DFT results

At the GGA-PBEsol level, potassium hydrosulfide (P21/m, #11) (-2.4% equibiaxial strain in (001)) shows a lowest optical phonon at the zone centre (negative if imaginary) of 48.41 cm⁻¹, a mean electronic relative permittivity of 3.038 and a long-wavelength refractive index (mean over directions) of 1.743.

At the GGA-PBEsol level, Ba2IrCu (R3m) (+1.5% biaxial strain in the (0001) plane, other dimensions held) shows a density of states within about 0.2 eV of the Fermi level of 0.455 states/eV per atom, an energy relative to the unstrained cell of 4.752 meV/atom and a mean in-plane stress, positive in tension of 1.483 GPa.

According to OFR2, Ba2InPO6 (Fm-3m, #225) has a volume of 12 Å³ per atom.

At the HSE level, MoRh (P2/m, #10) shows a volume of 14 Å³ per atom.

According to r²SCAN, SnSi3 (R3m, #160) (+0.8% equibiaxial strain in (0001)) has a volume of 24 Å³ per atom.

At the GGA-PBEsol level, CaAg2GaGe (I4mm, #107) (keeping the SrAg2GaGe lattice) shows a density of states within about 0.2 eV of the Fermi level of 0.416 states/eV per atom.

At the r²SCAN+D3(BJ) level, Nb5Ga (P2/m, #10) (+0.75% axial strain in the [100] direction) shows a density of states within about 0.2 eV of the Fermi level of 0.819 states/eV per atom.

According to rev-vdW-DF2, InSb3P2As2 (Cm, #8) (keeping the InGa3P2As2 lattice) has a density of states within about 0.2 eV of the Fermi level of 0.380 states/eV per atom.

At the HSE level, NbZr2Zn3 (P4/mmm, #123) shows a volume of 18 Å³ per atom.

According to r²SCAN, AuAg (I41/amd, #141) has a density of states within about 0.2 eV of the Fermi level of 0.269 states/eV per atom, a mean Fermi velocity of 12.16 10⁵ m/s, a Drude plasma energy (mean over directions) of 8.216 eV, a Drude plasma energy (in the basal plane) of 7.893 eV, a Drude plasma energy (along c) of 8.828 eV and a resistivity times mean free path, ρλ (mean over directions) of 9.867 10⁻¹⁶ Ω m². As measured, Au0.5Ag0.5 (alloy, Fm-3m) has a plasma energy of 9.02 eV (film, Drude term of a Drude plus two-critical-point model).

At the PBEsol0 level, Ni2GeO4 (Fd-3m) (+1% biaxial strain in the (001) plane) shows a lowest optical phonon at the zone centre (negative if imaginary) of 166.4 cm⁻¹.

According to HSE, Na2Bi2O2SSe (P4mm, #99) (+1.5% strain along the [001] axis, no transverse cell relaxation) has a calculated band gap of 1.6 eV.

According to PET-OMat-S (machine-learned potential), WRh2Ni (I4/mmm) has a volume of 14 Å³ per atom.

According to GGA-PBEsol, ZnPSe (Pmn21, #31) has a formation energy of -0.1 eV per atom.

According to PET-OMAD-S (machine-learned potential), Sr6SeTe5 (C2/m) has a formation energy of -1.8 eV per atom.

According to PBEsol+D3, gamma-InSe (R3m) (+3% shear strain between [1-100] and [0001]) has a lowest optical phonon at the zone centre (negative if imaginary) of 39.54 cm⁻¹.